First-principles data

At the HSEsol level, a free-standing 2D crystal of CdBr2 (two stacked monolayers, same orientation, bromine above deeper-lying bromine) shows an ionization potential of 8.08 eV.

According to revTPSS, CsRbCa2Y2Te6 (C2/m) (2 + 2 superlattice) (remark: doubtful: it includes the strain energy of another functional's geometry) has an energy of formation of -1.39 eV per atom.

At the DFT-PBEsol level, A15 GaNb3 (No. 223) shows a volume of 16.8 Å³ per atom. Experimentally, GaNb3 (Pm-3n) has a volume of 17.21 Å³/atom (diffraction).

According to DFT-PBEsol, SnGeSi6 (No. 156) (superlattice with a 2 + 2 repeat) has a volume of 22.0 Å³ per atom.

According to DFT-PBE, InAlAsSb (Pmm2) has a volume of 29.7 Å³ per atom.

At the DFT-HSE06 level, YScO3 (P63/mmc) shows a calculated band gap of 4.89 eV. Experimentally, YScO3 (amorphous) has a band gap of 6.0 eV (film).

At the DFT-HSE06 level, a free-standing 2D crystal of ZrS2 shows a calculated smallest direct gap of 2.579 eV.

According to MACE-MPA-0 (machine-learned potential), NiMnCo4Fe2 (No. 123) (superlattice with a 1 + 1 repeat) has a volume of 11.2 Å³ per atom.

At the PBE+D3(BJ) level, a free-standing 2D crystal of GaScS3 (parallel-stacked bilayer, S on top of Ga) shows a binding energy of the two layers of 0.342 J/m².

According to PBE+D2, a free-standing 2D crystal of ScInSTe2 (bilayer, twist angle 180°, S above subsurface Te) (remark: doubtful) has an electron affinity of 4.66 eV.

At the DFT-PBE level, SnGeSe2 (Cm) shows a volume of 26.0 Å³ per atom.

At the DFT-PBEsol level, NiCoFe2B4 (No. 25) (superlattice with a 1 + 1 repeat) shows a mean distance from Ni to its 7 nearest neighbours of 2.121 Å.